DFT results

A (011)-oriented surface of Th<sub>3</sub>Cu<sub>4</sub>Ge<sub>4</sub> in Immm was studied in DFT-r2SCAN (remark: on (011), nearest to Th), where its r2SCAN energy of CH<sub>4</sub> fragments coadsorbed on neighboring sites equals 0.02 eV.
Within VASP (PBE), a 1000 nm Ga<sub>17</sub>In<sub>19</sub>N<sub>36</sub> layer (doping level 2E17/cm³) containing Cd impurities is found to have a defect level above the VBM of 0.2087 eV, a log10 of the Shockley–Read–Hall lifetime of -4.73 s and a solar energy conversion efficiency of 23.4 %.
Within RPBE, a (001)-oriented surface of CaY<sub>2</sub>SnC in P4/mmm is found to have an E<sub>ad</sub> of N using RPBE of -1.33 eV.
Interstitial H in BeZr6Cl12 in R-3 was studied in r2SCAN+rVV10, against HSE06's band edges, where its donor transition level below the conduction band minimum equals 0.77 eV, its acceptor level of interstitial hydrogen above the valence-band maximum equals 1.50 eV and its min(E<sub>T</sub> − E<sub>V</sub>, E<sub>C</sub> − E<sub>T</sub>) for the deepest defect level equals 0.77 eV.
the Cu Σ5(100) twist grain boundary co-doped with Al and Zr was studied in VASP (PBEsol), where its ideal work of adhesion equals 3.08 J m⁻² and its grain boundary segregation energy equals -0.574 eV per solute.
TiMo3 in Pm-3n was studied in DFT-r2SCAN, where its enthalpy of formation equals 0.01 eV per atom.
As measured, SnS (Pnma) has a smallest direct gap of 1.5 eV (orthorhombic alpha). Within DFT-HSE06, alpha-tin monosulfide in Pnma is found to have a calculated minimum vertical gap between the valence and conduction bands of 1.70 eV.
La2CdSe4 in P2/c was studied in r2SCAN+rVV10, where its cell volume per atom equals 31.5 Å3/atom.
Within DFT-r2SCAN, CsNi2Sb2 in I4/mmm is found to have an enthalpy of formation of -0.28 eV per atom.
Within DFT-r2SCAN, NaSrLaF<sub>6</sub> in P3 is found to have a cell volume per atom of 14.1 Å3/atom.
Within r2SCAN+rVV10, ZnInAlSe<sub>4</sub> in I-4 is found to have an enthalpy of formation of -0.85 eV per atom.
Within DFT-r2SCAN, a (211)-oriented surface of AlAcO<sub>3</sub> in Pm-3m is found to have an ionization potential (IP) of 6.17 eV.